Simulation summary

## Mn3Ge [Pm-3m]
AM05 results
volume per atom: 11.6 Å3/atom

## HfSnSi2S8 [Pmmm]
SevenNet-0 (machine-learned potential) results
volume per atom: 21.0 Å3/atom

## BiAuCl4 [Cmmm]
r²SCAN+D3(BJ) results
volume per atom: 28.6 Å3/atom

## AlGaAs2 [P3m1]
PET-MAD-S 1.6 (machine-learned potential) results
volume per atom: 22.9 Å3/atom

## TiSc2PbO6 [R32], under 6 GPa
CHGNet 0.3.0+D3(BJ) (machine-learned potential) results
volume per atom: 12.2 Å3/atom

## ScNaTe2 [I4/mcm], under 1 GPa
SevenNet-0 (machine-learned potential) results
volume per atom: 29.7 Å3/atom

## PdRuSi2 [Pmn21]
r2SCAN results
volume per atom: 14.0 Å3/atom

## ZnMg3O4 [R-3m], +1% strain applied along the [0001] axis
SevenNet-0 (machine-learned potential) results
volume per atom: 9.8 Å3/atom

## cuprite Cu2O, ε_biax = +1.5% in the (001) plane
PET-OMAD-S+D3(BJ) (machine-learned potential) results
volume per atom: 12.2 Å3/atom
measured: unstrained Cu2O (Pn-3m): volume 12.97 Å³/atom (diffraction)

## RbK5S6 [Amm2], ε_biax = -3% in the (100) plane
r²SCAN+D4 results
volume per atom: 29.9 Å3/atom

## BaPbNb2O6 [P4/mmm]
PBEsol results
volume per atom: 13.3 Å3/atom

## Ni6Pd2Ge7Si [Pm]
PBEsol results
volume per atom: 13.7 Å3/atom